DFT results

Calculations on c-boron phosphide with PBEsol+D3(BJ) yield a formation energy of -0.45 eV per atom. Experimentally, it has a formation enthalpy of -115.5 kJ/mol, or -0.5984 eV/atom (298 K, fluorine combustion calorimetry). Calculations on half-Heusler titanium cobalt antimonide ((001) biaxial strain, ε = +1.2%) with DFT (PBEsol) yield a static dielectric constant of 31.3. With rSCAN, we obtain for rock-salt NaCl (Fm-3m) a hole mass (harmonic mean over directions) of 1.349 m_e. With PET-OMAD-S (machine-learned potential), we obtain for cubic titanium dihydride a volume of 7.0 Å³ per atom. Experiment gives it a volume of 7.25 Å³/atom (diffraction). Calculations on Ag4BrCl3 (Pm-3m, no. 221) with GFN1-xTB (tight binding) yield a volume of 22.6 Å³ per atom. With SCAN, we obtain for Al2Ge (I4/mcm) (on the lattice of Hf2Ge) a density of states within about 0.2 eV of the Fermi level of 0.408 states/eV per atom. Calculations on CsCl-type cesium bromide (under 4 GPa) with DFT (PBE) yield a hole mass (harmonic mean over directions) of 0.921 m_e, a shear modulus (Hill average) of 14.96 GPa, a Young's modulus (Hill average) of 38.55 GPa, an elastic constant C11 of 47.02 GPa and an elastic constant C12 of 22.03 GPa. Experiment gives CsBr (CsCl type, Pm-3m) at ambient pressure a C11 of 30.63 GPa (single crystal, 298 K). Experiment gives CsBr (Pm-3m) at ambient pressure a C12 of 7.8 GPa (single crystal, 298 K, adiabatic). Experiment gives CsBr (cubic, Pm-3m) at ambient pressure a shear modulus of 8.8 GPa (293 K, polycrystal average from single-crystal data) and a Young's modulus of 23 GPa (polycrystal, 293 K). Calculations on Ca4S3O (Pm-3m, no. 221) with DFT (PBEsol) yield a hole mass (harmonic mean over directions) of 0.680 m_e, a shear modulus (Hill average) of 46.42 GPa, a Young's modulus (Hill average) of 113.2 GPa, a highest zone-centre vibration of the computed cell of 302.9 cm⁻¹, a Poisson's ratio (Hill average) of 0.219 and a longitudinal speed of sound in a polycrystal of 6.852 km/s. With PET-MAD-S 1.6 (machine-learned potential), we obtain for Al4AsSb3 (P-4m2, no. 115) a shear modulus (Hill average) of 31.00 GPa, a Young's modulus (Hill average) of 78.14 GPa, an elastic constant C11 of 100.4 GPa, an elastic constant C12 of 21.51 GPa, an elastic constant C13 of 40.52 GPa and an elastic constant C33 of 82.98 GPa. Calculations on beta-strontium cyanamide with PET-OMAD-S (machine-learned potential) yield a volume of 16.8 Å³ per atom. When SrCN2 (R-3m) is measured, the volume is 17.12 Å³/atom (293 K, diffraction). With DFT (PBEsol), we obtain for lithia (Fm-3m, no. 225) (remark: without LO-TO splitting) a highest zone-center phonon frequency of 539 cm⁻¹. When it is measured, the highest zone-centre phonon is 520 cm⁻¹ (antifluorite, powder, Raman spectroscopy). With DFT (PBEsol), we obtain for Ba2CuO2Cl (R-3m, no. 166) (uniaxial strain ∥ [0001]: +0.5%) (remark: without LO-TO splitting) a highest zone-center phonon frequency of 644 cm⁻¹.